First-principles data

Task: estimate the r2SCAN meta-GGA result for a calcium dopant on a strontium site (CaSr) in strontium silver phosphide SrAgP (P6_3/mmc) (on 1 of 18 sublattice sites).
Answer: substitution energy 0.21 eV

Task: estimate the DFT-LDA result for the (100) surface of nickel antimonide Ni3Sb (I4/mmm) (3.7 Å thin film).
Answer: density of states within about 0.2 eV of the Fermi energy 1.292 states/eV per atom

Q: What does SCAN+rVV10 give for the (101) surface of LaPdBi2 (P4/nmm) (8.4 Å film)?
A: The density of states within about 0.2 eV of the Fermi energy is 0.664 states/eV per atom.

Q: What does r2SCAN+rVV10 give for TeO2 (Fdd2)?
A: The theoretical electronic band gap is 3.51 eV.
When TeO2 (P41212) is measured, the band gap is 3.58 eV (powder, 295 K, diffuse reflectance).

Task: estimate the PBEsol+U result for the high-pressure orthorhombic iron tetraphosphide (110) surface (8.9 Å thin film) (remark: doubtful: it includes the strain energy of another functional's geometry).
Answer: surface formation energy 1.40 J m⁻²

Task: estimate the OFR2 result for a hydrogen dopant on an oxygen site (HO) (6-fold site) in hexagonal yttria (P-3m1) (doped with 3.7% hydrogen).
Answer: theoretical widest band gap in the vicinity of the Fermi level 4.013 eV and theoretical HOMO-LUMO gap 0.000 eV
As measured, undoped Y2O3 (Ia-3) has a band gap of 5.6 eV (approximate value).

Q: What does r2SCAN meta-GGA give for a cadmium dopant on an aluminum site (CdAl) in Heusler AlRu2Nb (on 1 of 8 sublattice sites)?
A: The density of states within about 0.4 eV of the Fermi energy is 0.237 states/eV per atom.

Task: estimate the GGA-PBEsol result for Mn2FeAl3 intermetallic (P4/mmm).
Answer: C13 135.3 GPa, C33 209.3 GPa, C44 140.4 GPa, largest atomic spin magnetic moment 2.028 μ_B, ν (Hill average) 0.255 and polycrystalline longitudinal sound velocity 7.243 km s⁻¹